Simulation summary

r2SCAN, quasi-harmonic to first order gives CdTi₃N₂ in P6₃/mmc, hexagonal a mean linear thermal expansion coefficient at 300 K from r2SCAN of 7.79 10⁻⁶/K, an average linear thermal expansion coefficient from 300 to 1000 K calculated with r2SCAN of 8.8 10⁻⁶/K, an average Grüneisen parameter at 300 K (r2SCAN) of 1.43 and a (∂P/∂T)_V at 300 K (r2SCAN) of 3.76 MPa/K.

r2SCAN+rVV10 predicts that Cu₂SiTe₃ in Cc, monoclinic has a κ_L along the highest-κ direction at 300 K (r2SCAN, BTE) of 7.26 W m-1 K-1.

r2SCAN+rVV10 predicts that chalcopyrite MgSiAs₂ has a calculated E_gap of 1.43 eV. In experiments on MgSiAs2 (I-42d), the band gap is 1.83 eV.

r2SCAN+rVV10 predicts that Hf₂Sb₃Te in Pnnm, orthorhombic has a total magnetic moment per atom of 0.00 μB/atom.

r2SCAN with the coupling to phonons gives delta′-Ti2N in I41/amd a Sommerfeld constant from r2SCAN with any spin-orbit coupling correction included of 3.90 mJ/(mol K²).

DFT-r2SCAN predicts that Ho₃WB₇ in Cmcm, orthorhombic (remark: 4f moments left out) has a total magnetic moment per atom of 0.00 μB/atom.

Meep, on r2SCAN+rVV10 with the gap of HSE06 gives β-VO(SO4) in Pnma a wire-grid polarizer extinction ratio at 365 nm of 0.0 dB and an optical transmission through the wire-grid polarizer (WGP) at 365 nm of 96 %.

r2SCAN+U gives KBaGdMo3O12 in C2 a shear modulus G of 29 GPa and a Young modulus of 75 GPa.

DFT-HSE06 gives Na₄WO₅ in P-1, triclinic a calculated E_gap of 5.06 eV.

DFT-HSE06 predicts that PdTeIBr in P-1 has a calculated E_gap of 0.36 eV.

r2SCAN+rVV10 predicts that LaSnBi(150) in Cmcm, orthorhombic has a vacuum work function of 3.87 eV.

DFT-r2SCAN gives Cd4OSe3 in P-43m a density of 5.81 g/cc, a decomposition energy (negative if stable) of 89 meV per atom and a cohesive energy (E_coh) of 2.64 eV/atom.